First-principles data

* trigonal Te, uniaxial strain ε = +2.4% along [0001]: PET-MAD-S 1.6 (machine-learned potential) volume 36 Å³/atom [measured: unstrained Te (P3121): volume 33.94 Å³/atom (diffraction)]